Calculated properties

Formula	Symmetry	Case	Theory	Result	lab value
NbPS	Immm	-	DFT-PBEsol	unit-cell parameter a 3.389 Å; b-axis length 4.685 Å; c 11.90 Å; ρ 5.480 g/cm^3; mean nearest-neighbour (NN) spacing 2.447 Å; min. internuclear distance 2.221 Å	a = 3.438, b = 4.725, c = 11.88 Å (diffraction, on the paper's own axes), density 5.29 g/cm³ (powder)
SnGeSe4	P2/m	-	PBE+D3(BJ)	unit-cell parameter a 5.919 Å; b-axis length 3.722 Å; c 6.466 Å; ρ 5.913 g/cm^3; mean nearest-neighbour (NN) spacing 2.620 Å; angle β between the conventional lattice vectors a and c 90.04 °	-
MgZnSe2	P3m1	Al(Zn) defect, 1 out of 9	DFT (r2SCAN)	unit-cell parameter a 4.130 Å; c 6.712 Å; doped-site bond distance d_avg, averaged over the 4 nearest neighbours 2.469 Å; volume change per atom 1.070 %	-
WCo	P-6m2	-	DFT-PBEsol	unit-cell parameter a 2.693 Å; c 4.163 Å; ρ 15.42 g/cm^3; mean nearest-neighbour (NN) spacing 2.598 Å; min. internuclear distance 2.598 Å	-
PdTaNbSe6	Cm	As(Se) defect (site 1 of 6), 1 out of 30	rVV10	unit-cell parameter a 12.63 Å; b-axis length 3.420 Å; c 10.68 Å; doped-site bond distance d_avg, averaged over the 3 nearest neighbours 2.680 Å; volume change per atom -0.041 %	-
SrPd2As2	I4/mmm	Sn(As) defect, 1 out of 10	DFT (r2SCAN)	unit-cell parameter a 4.434 Å; c 10.34 Å; doped-site bond distance d_avg, averaged over the 5 nearest neighbours 2.699 Å; volume change per atom 2.017 %	-
Nb2AlC MAX phase	P63/mmc	-	DFT-PBE	unit-cell parameter a 3.118 Å; c 13.94 Å; ρ 6.364 g/cm^3; mean nearest-neighbour (NN) spacing 2.359 Å; min. internuclear distance 2.187 Å	a = 3.103, c = 13.83 Å, density 6.34 g/cm³ (polycrystal)
HfTi4N5	I4/m	-	DFT-PBEsol	unit-cell parameter a 6.760 Å; c 4.281 Å	-
AuAg	R-3m	-	DFT-PBE	unit-cell parameter a 2.921 Å; c 14.46 Å	-
Fe4Pt5Ni7	P-4m2	Ag(Pt) defect (next to 4 Fe and 8 Ni), 10% Ag doping	DFT-PBEsol	unit-cell parameter a 3.661 Å; c 14.71 Å; doped-site bond distance d_avg, averaged over the 12 nearest neighbours 2.596 Å; volume change per atom 0.402 %	-
CaMg9Co2	P6/mmm	-	DFT-PBEsol	unit-cell parameter a 8.785 Å; c 3.955 Å; ρ 2.367 g/cm^3; mean nearest-neighbour (NN) spacing 2.716 Å; average distance from Co to its 9 nearest neighbors 2.635 Å	-
SrLiFeO3	P2/m	F(O) defect (site 4 of 4), 8.33% F doping	DFT-PBEsol	unit-cell parameter a 5.959 Å; b-axis length 3.458 Å; c 7.806 Å; doped-site bond distance d_avg, averaged over the 2 nearest neighbours 1.971 Å; volume change per atom -0.233 %	-
Ti2ReB2	P4/mbm	F(B) defect, 25% F doping	DFT (r2SCAN)	unit-cell parameter a 6.030 Å; c 3.196 Å; avg. dopant–NN distance 2.009 Å; volume change per atom 3.884 %	-
Co3Si	P63/mmc	-	DFT-PBEsol	unit-cell parameter a 4.889 Å; c 3.904 Å; ρ 8.419 g/cm^3; mean nearest-neighbour (NN) spacing 2.408 Å; min. internuclear distance 2.408 Å	a = 4.98, c = 4.07 Å (powder)
cubic Laves phase ScNi2	-	-	DFT-PBEsol	unit-cell parameter a 6.815 Å	a = 6.926 Å (diffraction)
Hf3Zr2N5	C2/m	Sc substituting for Zr, 1 in 6	DFT-PBE	unit-cell parameter a 5.582 Å; b-axis length 3.224 Å; c 13.32 Å; doped-site bond distance d_avg, averaged over the 6 nearest neighbours 2.280 Å; volume change per atom -0.410 %	-